Calculated properties

We ran DFT-PBEsol on orthorhombic NiFe (Pmmn) and found that its magnetic moment is 1.56 μB per atom. When Fe0.5Ni0.5 (alloy, Fm-3m) is measured, the saturation moment per atom is 1.65 μB (magnetisation).
When orthorhombic WVO4 (Cmmm) is calculated with DFT-PBE, the magnetic moment is 0.35 μB per atom.
When the (110) surface of VNiSi (F-43m) (3.9 Å film) is calculated with DFT-PBE, the magnetic moment is 0.33 μB per atom.
We ran DFT-HSE06 on a tetragonal LiErO2(0 0 1) slab (5.2 Å thick film) and found that its magnetic moment is 0.75 μB per atom.